Calculated properties

## NaPd3 (I4/mmm), Pt substituting for Pd (site 1 of 2), 1 in 24
PET-OMat-S (machine-learned potential) results
substitutional energy: -0.03 eV

## monoclinic InGa3Al2N6 (No. 8), neutral point defect Va_Al (site 1 of 2), 36-atom cell, from the pure elements
DFT (PBE) results
formation enthalpy: 8.97 eV

## hexagonal Ge3C (No. 187), (11-20) surface plane, 7.2 Å film
DFT (PBEsol) results
mean NN distance: 2.095 Å
film thickness measured between the outermost atomic centers: 7.043 Å
shortest interatomic contact: 1.352 Å

## rhombohedral Cd5SSe2Te2 (No. 160), (11-20) surface plane, 4.5 Å film
PW91 results
CBM depth below vacuum: 3.57 eV

## alpha-GeSe (Pnma), sheet, 3 layers
rev-vdW-DF2 results
theoretical bandgap energy: 0.88 eV
measured: GeSe (Pnma): band gap 1.26 eV (nanostructure, 4 layers, diffuse reflectance)

## trigonal Se (P3221), Bi substituting for Se, 3.7% Bi
r²SCAN+D3(BJ) results
a-axis length: 4.311 Å
lattice parameter c: 5.089 Å
mean dopant–neighbour distance over the 2 closest atoms: 2.740 Å
atomic volume change ΔΩ/Ω0: 0.567 %

## rhombohedral SrCaBr2Cl2 (No. 160)
LDA (VWN) results
remark: doubtful: it includes the strain energy of another functional's geometry
mixing energy relative to SrCaCl4 and SrCaBr4 in the R-3m structure: 17.09 meV per atom

## monoclinic cadmium metastannate (No. 12), (100) surface plane, 17.4 Å film
DFT (PBE) results
surface energy: 0.71 J m-2

## rhombohedral Ge3Si3N8 (No. 146), neutral point defect Va_N (next to 2 Ge and 1 Si), 28-atom cell
HSE06 hybrid DFT results
remark: doubtful: the k-mesh, or the interpolation on it, may be too coarse
theoretical width of the largest electronic gap close to EF: 1.796 eV
theoretical E_gap (HOMO-LUMO): 0.000 eV
cell spin magnetic moment: 0.250 Bohr magnetons
maximum spin magnetic moment on a single atom: 0.043 Bohr magnetons

## trigonal BaCa2S3 (No. 164), (11-20) surface plane, 8.3 Å film
PBE+D4 results
remark: doubtful: it includes the strain energy of another functional's geometry
surface energy: 0.82 J m-2

## trigonal AgSbSeTe (No. 156), (11-20) surface plane, 8.5 Å film
HSE06@PBE results
valence band maximum below the vacuum level: 5.44 eV

## orthorhombic BaCaAl4Ga4 (No. 65)
DFT (PBE) results
formation energy per atom: -0.33 eV per atom